Simulation summary

At the DFT-LDA level, a two-dimensional crystal of ordered CoCl1.5Br1.5 (remark: without LO-TO splitting) shows an ω_max(Γ) of 359 cm^-1.
At the SevenNet-l3i5 (machine-learned potential) level, Mo2HfN3 (space group #194) (remark: without LO-TO splitting) shows an ω_max(Γ) of 597 cm^-1.
According to GFN1-xTB (tight binding), rock-salt TiC (space group Fm-3m) (at 4 GPa) (remark: without LO-TO splitting) has an ω_max(Γ) of 397 cm^-1.
According to DFT (PBE), IrRu (space group #123) (remark: without LO-TO splitting) has an ω_max(Γ) of 165 cm^-1.
At the DFT (PBE) level, Al4P2AsSb (space group #25) (under 6 GPa) (remark: without LO-TO splitting) shows an ω_max(Γ) of 434 cm^-1.
According to DFT (PBEsol), zinc telluride (space group #181) ((0001) biaxial strain, ε_∥ = +2.25%, ε_⊥ = 0) (remark: without LO-TO splitting) has an ω_max(Γ) of 186 cm^-1. As measured, unstrained ZnTe (F-43m) has a highest zone-centre phonon of 176.8 cm⁻¹ (inelastic neutron scattering at room temperature).
According to SevenNet-0 (machine-learned potential), Pt2Ti2GeSi (space group #31) (remark: without LO-TO splitting) has an ω_max(Γ) of 367 cm^-1.
According to PET-OMAD-S (machine-learned potential), Ba2Cs2Cl5Br (space group #65) (remark: without LO-TO splitting) has an ω_max(Γ) of 225 cm^-1.
According to PET-OMAD-S (machine-learned potential), AuSrSi3 (space group #107) (remark: without LO-TO splitting) has an ω_max(Γ) of 371 cm^-1.
At the PET-OMat-S (machine-learned potential) level, Pt2CoFe (space group #216) (remark: without LO-TO splitting) shows an ω_max(Γ) of 176 cm^-1.
According to PET-MAD-S 1.6 (machine-learned potential), Ga2NP (space group P-4m2) (-2.4% uniaxial strain along [100]) (remark: without LO-TO splitting) has an ω_max(Γ) of 525 cm^-1.
At the DFT-LDA level, ordered InSe0.5S0.5 (space group #160) (under 6 GPa) (remark: without LO-TO splitting) shows an ω_max(Γ) of 298 cm^-1.
At the rigid-ion Morse (force field) level, zirconium dioxide (space group #137) ((001) biaxial strain, ε_∥ = -3.6%, ε_⊥ = 0) (remark: doubtful; without LO-TO splitting) shows an ω_max(Γ) of 831 cm^-1. In the lab, unstrained ZrO2 (tetragonal, P42/nmc) shows a highest zone-centre phonon of 648 cm⁻¹ (powder, Raman spectroscopy).
At the DFT (PBEsol) level, alpha-zirconium (remark: without LO-TO splitting) shows an ω_max(Γ) of 160 cm^-1.
At the PET-OMat-S (machine-learned potential) level, Sc4Se3S (space group Pm-3m) (remark: without LO-TO splitting) shows an ω_max(Γ) of 245 cm^-1.
According to SevenNet-0 (machine-learned potential), ScAuO3 (space group #15) (remark: without LO-TO splitting) has an ω_max(Γ) of 594 cm^-1.